r2SCAN+D3(BJ) predicts that a neutral tellurium-on-selenium antisite (site 4 of 6) in monoclinic Hf1 Se3 Ta1 Te1 (space group Pm) (24-atom supercell, elemental reference states) has a defect formation energy of 0.92 eV.
r2SCAN+rVV10 predicts that a neutral tin-on-titanium antisite in Heusler TiCo$_{2}$Sn (space group Fm$\bar{3}$m) (32 atoms per supercell) has a net spin moment of the cell of 16 μB and a largest spin moment on one atom of 1.247 μB.
optB88-vdW gives a sheet of BaSnPCl (space group R3m) (2 layers) (remark: doubtful) an ionization energy of 3.76 eV.
Experiment gives Bi2Te3 (R-3m) a band gap of 0.1 eV (film, 2 layers, Scanning tunnelling spectroscopy). HSE06@PBE predicts that a sheet of Bi2Te3 (space group R-3m) (3 layers) has a calculated band gap of 0.72 eV.
LDA predicts that a neutral germanium-site vacancy (site 2 of 7) in monoclinic tin germanide Sn$_{3}$Ge$_{7}$ (space group Cm) (supercell size: 30 atoms, chemical potential limit: Sn-rich) (remark: doubtful: it includes the strain energy of another functional's geometry) has a defect formation energy of 2.22 eV.
Measurements on Nb (Im-3m) find a band gap of 0 eV (a metal, no gap). PBE gives cubic Nb (niobium metal) (space group Im$\bar{3}$m) a calculated band gap of 0.00 eV.
As measured, GaSb (F-43m) has a work function of 4 eV (single crystal, (100) face, p-type). r2SCAN gives a (100) slab of tetragonal GaSb (gallium antimonide) (space group I$\bar{4}$m2) (8.3 Å thick layer) a work function of 4.58 eV.
SevenNet-l3i5 (machine-learned potential) gives a (110) slab of D03 TaW$_{3}$ (9.0 Å thick layer) a surface energy of 3.08 J/m2.
LAK gives the (11-20) surface of 6R-CaGe2 (space group R-3m) (6.0 Å film) a work function of 3.48 eV.
PBEsol predicts that the (0001) surface of α-Zr (space group P63/mmc) (5.2 Å film) has a density of states within about 0.2 eV of the Fermi level of 1.681 states/eV per atom.
PBE predicts that a (11$\bar{2}$0) slab of rhombohedral As4 Cd1 In4 S1 (space group R3m) (4.3 Å thick layer) has a mean distance to the nearest neighbour of 2.575 Å, a distance between the film's outermost nuclei of 2.857 Å and a shortest distance between two atoms of 2.479 Å.
r2SCAN gives a (111) slab of L12 FeNi$_{3}$ (6.0 Å thick layer) a largest spin moment on one atom of 3.207 μB.
MACE-MPA-0 (machine-learned potential) predicts that a (110) slab of orthorhombic Al-Cu compound Al$_{2}$Cu (space group Immm) (4.5 Å thick layer) has a surface energy of 0.66 J/m2.
PBE predicts that silicon-site zinc in cubic vanadium cobalt silicide VCoSi (space group F$\bar{4}$3m) (1/8 substitution) has a substitution energy of 2.90 eV.
PBE predicts that a (010) slab of monoclinic N2 O1 Ti2 (space group Cc) (5.2 Å thick layer) has an ionization energy of 5.84 eV.
PBEsol gives a (010) film of FeCoNi (about 9 Å thick (on the ordered crystal's own axes)) a net moment of 1.67 μB/atom.
PBEsol gives tetragonal La-Pd-Al compound LaPd$_{2}$Al$_{2}$ (space group P4/nmm) a volume of 19.3 Å³/atom.
r2SCAN+D3(BJ) predicts that a neutral tin-on-tellurium antisite in rhombohedral S4 Se1 Sn4 Te3 (space group R3m) (24-atom supercell, elemental reference states) (remark: doubtful: it includes the strain energy of another functional's geometry) has a defect formation energy of 0.72 eV.
Experimentally, bulk PbF2 (cubic, Fm-3m) has a band gap of 5.0 eV. LAK predicts that a (010) slab of alpha-lead(II) fluoride (3.9 Å thick layer) has a calculated band gap of 5.02 eV.
B3LYP predicts that a (11$\bar{2}$0) slab of trigonal Al2 As1 Bi1 (space group P3m1) (12.8 Å thick layer) has a calculated band gap of 1.64 eV.
PBE0@PBE predicts that a (001) slab of monoclinic YNbO$_{4}$ (yttrium niobate) (space group P2/c) (13.1 Å thick layer) has an electron affinity of 2.67 eV.
MACE-MPA-0 (machine-learned potential) gives GeSn2SiO8 (space group Imm2) a bulk modulus of 191 GPa.
HSE06@PBE gives a neutral arsenic-on-phosphorus antisite (site 1 of 3) in orthorhombic Al3 As1 Ga1 P3 (space group Pmm2) (32 atoms per supercell) (remark: doubtful) a calculated widest gap near the Fermi level of 2.099 eV.
LDA gives a (001) slab of monoclinic gallium aluminum sulfide GaAlS$_{3}$ (space group C2/m) (20.6 Å thick layer) (remark: doubtful: it includes the strain energy of another functional's geometry) a surface energy of 0.81 J/m2.
PBE gives the (11-20) surface of ferroelectric LiNbO3 (space group R3c) (10.3 Å film) (remark: doubtful: it includes the strain energy of another functional's geometry) a surface energy of 0.93 J/m2.
r2SCAN predicts that a (110) slab of face-centered cubic palladium (16.4 Å thick layer) has a density of states within about 0.2 eV of the Fermi level of 2.051 states/eV per atom.
rev-vdW-DF2 predicts that SnGe3AsS2Cl (space group Pm) has a lattice constant a of 4.707 Å, a lattice constant b of 3.886 Å, a lattice constant c of 10.31 Å, a density of 4.499 g/cm³, a mean distance to the nearest neighbour of 2.502 Å and a β of the conventional cell of 90.89 °.
rev-vdW-DF2 predicts that a 2D form of monoclinic hafnium zirconium sulfide HfZrS$_{4}$ (space group C2/m) (3 monolayers) has an ionization energy of 6.56 eV.
AM05 predicts that a neutral tin-site vacancy (site 2 of 2) in monoclinic Ge1 N8 Si3 Sn2 (space group Pm) (28 atoms per supercell) has a calculated widest gap near the Fermi level of 1.016 eV and a calculated gap between filled and empty levels of 0.000 eV.
LDA predicts that a 2D form of monoclinic indium gallium telluride In$_{3}$GaTe$_{4}$ (space group Pm) (3 monolayers) has a hole mass (harmonic mean over directions) of 1.170 m_e.
PBEsol gives arsenic-site germanium in tetragonal As2 O1 Sr4 (space group I4/mmm) (1/10 substitution) a substitution energy of 2.15 eV.
PBE+D3(BJ) predicts that a (110) slab of tetragonal H1 I1 Na1 Rb1 (space group P4mm) (12.3 Å thick layer) has an electron affinity of 1.55 eV.